Computed values

With r2SCAN meta-GGA, we obtain for the (010) facet of ordered In₀.₄Ga₀.₄Al₀.₂P [Cm, no. 8] (film 7.9 angstroms in thickness) a computed lowest direct band-gap energy E_dir of 1.816 eV. With HSE06@PBE, we obtain for AgNO₂ [Imm2, no. 44] a computed lowest direct band-gap energy E_dir of 3.497 eV. With rev-vdW-DF2, we obtain for InB₂N₃ [R3̄c, no. 167] a computed lowest direct band-gap energy E_dir of 2.176 eV. Calculations on the (112̄0) facet of CuPt-ordered Ga₀.₅Al₀.₅As (film 4.1 angstroms in thickness) with HSEsol yield a computed lowest direct band-gap energy E_dir of 2.538 eV. Calculations on a film with its surfaces parallel to the (110) planes of PbSe (ca. 15 Å thick) with LAK yield a computed lowest direct band-gap energy E_dir of 0.544 eV. Calculations on a sheet of CaBiS2F [P4/nmm] (1 layer) with DFT-LDA yield a computed lowest direct band-gap energy E_dir of 0.694 eV. When GaSe (R3m) is measured, the band gap is 3.5 eV (film, doped, 1 layer, 77 K, Scanning tunnelling spectroscopy). Calculations on a freestanding sheet of γ-GaSe [R3m, no. 160] (2L) with HSE06+D4 yield a computed lowest direct band-gap energy E_dir of 2.385 eV. When bulk CsBr (Pm-3m) is measured, the band gap is 7.3 eV. With SCAN, we obtain for the (110) surface of CsCl-type CsBr [Pm-3m] (12.0 Å film) a computed lowest direct band-gap energy E_dir of 4.718 eV. With HSE06@PBE, we obtain for the (110) surface of LiAgF2 [I-42d] (5.5 Å film) a computed lowest direct band-gap energy E_dir of 4.028 eV. In experiments on In2O3 (Ia-3), the optical gap is 3.75 eV (undoped). With HSE06@PBE, we obtain for In₂O₃ [C2/c, no. 15] a computed lowest direct band-gap energy E_dir of 2.615 eV. In the lab, Cd0.5Zn0.5Se (alloy, F-43m) shows a band gap of 2.1 eV (experimental value quoted from Adachi's 2009 compilation). With HSE06@PBE, we obtain for ordered Cd₀.₅Zn₀.₅Se [R3m, no. 160] a computed lowest direct band-gap energy E_dir of 1.516 eV. Calculations on a sheet of Ge2Sb2Se5 [P-3m1] (2 layers) with HSE06@PBE yield a computed lowest direct band-gap energy E_dir of 0.547 eV. Experimentally, MgZnO2 (alloy, P63mc) has a band gap of 4.5 eV (film). With PBEsol+D3(BJ), we obtain for the (110) surface of MgZnO2 [P4/mmm] (17.0 Å film) a computed lowest direct band-gap energy E_dir of 2.936 eV. Calculations on the (010) facet of BaSe₂ [C2/c, no. 15] (film 12.0 angstroms in thickness) with HSE06@PBE yield a computed lowest direct band-gap energy E_dir of 1.592 eV. Calculations on the (0001) facet of phenacite-type Ge₃N₄ (film 4.6 angstroms in thickness) with HSE06@PBE yield a computed lowest direct band-gap energy E_dir of 1.614 eV. Calculations on the (100) facet of ordered In₀.₆Ga₀.₄P [I4̄m2, no. 119] (film 4.1 angstroms in thickness) with r2SCAN meta-GGA yield a computed lowest direct band-gap energy E_dir of 1.661 eV. Calculations on a freestanding sheet of Bi₂Sb₄Se₆Te₃ [C2/m, no. 12] (2L) with PBE+D3(BJ) yield a computed lowest direct band-gap energy E_dir of 0.551 eV. With revPBE+D3, we obtain for the (110) surface of NaH [Fm-3m] (5.1 Å film) a computed lowest direct band-gap energy E_dir of 3.352 eV. Calculations on the (010) facet of YLaO₃ [P2₁/m, no. 11] (film 3.8 angstroms in thickness) with r2SCAN meta-GGA yield a computed lowest direct band-gap energy E_dir of 3.991 eV. Calculations on the (112̄0) facet of SnPbSe₂ [R3̄m, no. 166] (film 4.3 angstroms in thickness) with HSE03 yield a computed lowest direct band-gap energy E_dir of 1.791 eV. When PbF2 (cubic, Fm-3m) is measured, the band gap is 5.0 eV. Calculations on α-PbF2 [Pnma] with HSE06@PBE yield a computed lowest direct band-gap energy E_dir of 5.836 eV. Calculations on PtHfS₄ [P2/m, no. 10] with HSE06@PBE yield a computed lowest direct band-gap energy E_dir of 1.839 eV. Calculations on SnPbO₂ [P4mm, no. 99] with r2SCAN+rVV10 yield a computed lowest direct band-gap energy E_dir of 2.123 eV. With DFT-LDA, we obtain for a freestanding sheet of InBi₂SbS₂Te₄ [Pm, no. 6] (1L nanosheet) a computed lowest direct band-gap energy E_dir of 0.756 eV. With HSE06@PBE, we obtain for the (11-20) surface of PbSnSeTe [R3m] (4.5 Å film) a computed lowest direct band-gap energy E_dir of 1.709 eV. Calculations on the (11-20) surface of Ge5Sn [P3m1] (8.2 Å film, hydrogen-capped) with DFT (PBEsol) yield a computed lowest direct band-gap energy E_dir of 1.087 eV. When bulk CeO2 (cubic fluorite, Fm-3m) is measured, the smallest direct gap is 3.27 eV (powder, UV-vis absorption). With HSEsol, we obtain for the (111) surface of ceria (CeO2) [Fm-3m] (6.3 Å film) a computed lowest direct band-gap energy E_dir of 3.442 eV. With PBEsol+D3(BJ), we obtain for Bi₃SbTe₆ [Cm, no. 8] a computed lowest direct band-gap energy E_dir of 0.356 eV. As measured, SnS1.25Se0.75 (alloy, P-3m1) has an optical gap of 1.71 eV (300 K, piezoreflectance). Calculations on Sn4S5Se3 [P3m1] with PBE+D3(BJ) yield a computed lowest direct band-gap energy E_dir of 0.999 eV. Measurements on bulk LiCl (Fm-3m) find a band gap of 9.4 eV. With DFT (PBEsol), we obtain for the (110) facet of B1 LiCl (film 8.9 angstroms in thickness) a computed lowest direct band-gap energy E_dir of 5.058 eV. Calculations on a freestanding sheet of ZnCl₂ [R3̄m, no. 166] (4L) with HSE06@PBE yield a computed lowest direct band-gap energy E_dir of 5.788 eV. With DFT (PBE), we obtain for BiAgS₂ [R3̄m, no. 166] a computed lowest direct band-gap energy E_dir of 1.226 eV.